{"formula": "K2CdF2Br2", "sg": "P4/mmm", "case": "on the lattice of K2CdF2I2", "xc": "rev-vdW-DF2", "hole effective mass (harmonic mean over directions) [m₀]": 1.276}
{"formula": "ordered SnS1.5Se0.5", "case": "nanosheet, uniaxial strain ε_xx = +6%, x ∥ shortest lattice vector", "xc": "PBEsol", "ionization potential (IP) [eV]": 6.6}
{"formula": "ordered Sr0.5Ca0.5SnO3", "sg": "P4/mmm", "xc": "PBEsol", "density ρ [g/cm3]": 5.803, "average nearest-neighbour interatomic distance [Å]": 2.186, "a-axis lattice constant [Å]": 5.715, "lattice parameter c [Å]": 4.040, "average Sn-site bond length (6 nearest neighbors) [Å]": 2.020}
{"formula": "RbKH2", "sg": "P4/mmm", "xc": "PET-OMAD-S (machine-learned potential)", "G_H [GPa]": 9.84, "E_Hill [GPa]": 24.01, "second-order elastic constant C11 [GPa]": 26.75, "second-order elastic constant C12 [GPa]": 10.12, "second-order elastic constant C13 [GPa]": 6.06, "second-order elastic constant C33 [GPa]": 30.56}
{"formula": "CdZnSe2", "sg": "P3m1", "xc": "PBEsol", "density ρ [g/cm3]": 5.541, "average nearest-neighbour interatomic distance [Å]": 2.491, "a-axis lattice constant [Å]": 4.124, "lattice parameter c [Å]": 6.832, "average Zn-site bond length (4 nearest neighbors) [Å]": 2.479}
{"formula": "NaAgClBr", "sg": "R3m", "xc": "MS2", "remark": "doubtful: it includes the strain energy of another functional's geometry", "formation energy from the elements [eV/atom]": -1.1}
{"formula": "bct Sn", "sg": "I4/mmm", "case": "+1.2% biaxial strain in the (110) plane", "xc": "LDA", "remark": "doubtful", "E_strained − E_unstrained [meV per atom]": 1.325}
{"formula": "MnFePtNi", "sg": "Pmm2", "xc": "PBE", "distance from Mn to its farthest first-shell neighbor [Å]": 2.802}
{"formula": "Cd3Zn3STe5", "sg": "Cm", "case": "ε_biax = -0.5% in the (001) plane", "xc": "Stillinger-Weber (force field)", "E_strained − E_unstrained [meV per atom]": 0.427, "average in-plane stress (tensile positive) [GPa]": -0.471}
{"formula": "Te2MoO9", "sg": "P4/mmm", "xc": "PBEsol", "formation energy from the elements [eV/atom]": -1.2}
{"formula": "Co5Ni2SiGe3", "sg": "P-6m2", "case": "at 9 GPa", "xc": "PBEsol", "density of states N(E) averaged over approximately E_F ± 0.4 eV [states/eV per atom]": 0.845, "spin polarisation near the Fermi level [%]": -22.05, "highest spin moment of any atom [μ_B]": 0.741}
{"formula": "In3GaAl2N6", "sg": "P3m1", "case": "ε_biax = +0.5% in the (10-10) plane", "xc": "PET-OMat-S (machine-learned potential)", "E_strained − E_unstrained [meV per atom]": 0.610, "average in-plane stress (tensile positive) [GPa]": 1.427}
{"formula": "Sr4Hf3O10", "sg": "I4/mmm", "xc": "PBEsol", "theoretical minimum direct band gap [eV]": 3.812}
{"formula": "Fe3N4", "sg": "Fd-3m", "xc": "AM05", "density of states N(E) averaged over approximately E_F ± 0.4 eV [states/eV per atom]": 0.728, "spin polarisation near the Fermi level [%]": -25.53, "highest spin moment of any atom [μ_B]": 1.329}
{"formula": "CoNi3Ge4", "sg": "Pm", "case": "ε_biax = -2.4% in the (001) plane", "xc": "PBEsol", "distance from Ge to its farthest first-shell neighbor [Å]": 2.769, "out-of-plane strain normal to (001) [%]": 2.865}
{"formula": "RuCoSi4", "sg": "P4/mmm", "xc": "PBEsol", "density of states N(E) averaged over approximately E_F ± 0.2 eV [states/eV per atom]": 0.442}
{"formula": "Cd2Zn4S3Te3", "sg": "Cm", "case": "+3% biaxial (001) strain at constant perpendicular cell length", "xc": "r2SCAN", "conduction-band effective mass [m₀]": 0.13}
{"formula": "BiSb3Se4Te2", "case": "nanosheet", "xc": "PBE", "ionization potential (IP) [eV]": 5.6}
{"formula": "KLiTa2Se6", "sg": "R3", "xc": "PBE0@PBE", "theoretical electronic band gap [eV]": 1.3}
{"formula": "SnWTe4", "sg": "P-6m2", "xc": "LDA (VWN)", "theoretical electronic band gap [eV]": 0.0}
{"formula": "beta-tin Si", "sg": "I41/amd", "case": "+1% biaxial strain in the (001) plane", "xc": "PET-OMAD-S (machine-learned potential)", "lowest zone-center optical phonon frequency (negative if imaginary) [1/cm]": 133.1}
{"formula": "K4PCl", "sg": "R-3m", "xc": "LDA", "remark": "doubtful: it relaxed to a cell whose proportions differ from the given one's by over 8%", "average volume per atom [Å^3/atom]": 33}
{"formula": "ordered W0.75Mo0.25Se2", "sg": "P-6m2", "xc": "HSE06@PBE", "theoretical electronic band gap [eV]": 1.3}
{"formula": "TaCo6Ge6", "sg": "P6/mmm", "case": "-1% uniaxial strain along [1-100]", "xc": "MACE-MPA-0 (machine-learned potential)", "average volume per atom [Å^3/atom]": 13}
{"formula": "Sn3GeO8", "sg": "Pmmm", "case": "-1.5% biaxial strain in the (001) plane", "xc": "PBEsol", "conduction-band effective mass [m₀]": 0.20}
{"formula": "WTeSe", "case": "nanosheet", "xc": "LDA", "remark": "doubtful: it includes the strain energy of another functional's geometry", "formation energy from the elements [eV/atom]": -0.3}
{"formula": "rock salt SnP", "sg": "Fm-3m", "xc": "LDA", "remark": "doubtful: it includes the strain energy of another functional's geometry", "energy per atom referenced to the I4mm structure [meV per atom]": -2.79}
{"formula": "ordered Al2S1.5Se1.5", "sg": "P2/m", "xc": "LDA", "conduction-band effective mass [m₀]": 0.28}
{"formula": "In5GaSe6", "case": "nanosheet", "xc": "r2SCAN", "remark": "doubtful", "ionization potential (IP) [eV]": 6.2}
{"formula": "Hf2InS3", "sg": "P-3m1", "xc": "PET-OMat-S (machine-learned potential)", "average volume per atom [Å^3/atom]": 22}
{"formula": "ZrNbO4", "sg": "C2/m", "xc": "r2SCAN", "formation energy from the elements [eV/atom]": -3.2}
{"formula": "β-NiAl", "experiment": "volume = 11.96 Å³/atom (diffraction)", "xc": "MACE-MPA-0 (machine-learned potential)", "average volume per atom [Å^3/atom]": 12}